{"formula": "rutile SnO2", "sg": "P42/mnm", "xc": "PET-OMat-S (machine-learned potential)", "lowest optical-branch frequency at the BZ center (negative for an imaginary mode) [cm-1]": -60.22}
{"formula": "Pb3SSe2", "sg": "P-3m1", "xc": "DFT (PBEsol)", "B_0 [GPa]": 56}
{"formula": "Cl2V", "sg": "C2/m, no. 12", "case": "(001) in-plane biaxial strain of -2%", "xc": "PBE+D3(BJ)", "maximum local spin moment [μ_B]": 2.435, "total energy per atom referenced to zero strain [meV per atom]": 4.456, "direction-averaged in-plane stress σ_ip (positive for tension) [GPa]": -1.646}
{"formula": "natroxalate (CNaO2)", "case": "uniaxial ε_[010] = +1%, ε_⊥ = 0", "xc": "DFT (PBEsol)", "computed bandgap [eV]": 3.29}
{"formula": "Cd5S2Te8Zn5", "sg": "Cm, no. 8", "xc": "MACE-MPA-0 (machine-learned potential)", "remark": "without LO-TO splitting", "highest-frequency Γ mode without LO–TO splitting [cm-1]": 253}
{"formula": "CsPbI3", "sg": "I4/mcm", "case": "+3.6% uniaxial strain along [100]", "xc": "DFT (PBEsol)", "electron effective mass [m₀]": 0.17}
{"formula": "MnP-type PdSi", "sg": "Pnma", "xc": "PET-MAD-S 1.6 (machine-learned potential)", "average volume per atom [Å³ per atom]": 14.7, "measured": "volume 14.65 Å³/atom (diffraction)"}
{"formula": "Li2TaVO6", "sg": "P4/m", "xc": "DFT (PBE)", "density ρ [g/cc]": 5.316, "⟨d_NN⟩ [Å]": 1.987, "a-axis lattice constant [Å]": 5.260, "lattice parameter c [Å]": 3.858, "average distance from the V site to its 6 nearest neighbors [Å]": 1.895}
{"formula": "CCrTaW", "sg": "P-6m2, no. 187", "xc": "MACE-MPA-0 (machine-learned potential)", "enthalpy of formation [eV atom⁻¹]": 0.03}
{"formula": "Mo2S8TaW", "sg": "Imm2, no. 44", "case": "(010) in-plane biaxial strain of +1.2%", "xc": "GFN1-xTB (tight binding)", "D(E) averaged from about 0.4 eV below to about 0.4 eV above E_F [states/eV per atom]": 0.292}
{"formula": "Bi2GeI2Sb2", "sg": "R-3m, no. 166", "case": "(0001) in-plane biaxial strain of -2.4%", "xc": "rev-vdW-DF2", "total energy per atom referenced to zero strain [meV per atom]": 8.773, "direction-averaged in-plane stress σ_ip (positive for tension) [GPa]": -1.765}
{"formula": "Al2Ni", "sg": "P-3m1, no. 164", "xc": "DFT (PBEsol)", "enthalpy of formation [eV atom⁻¹]": -0.31}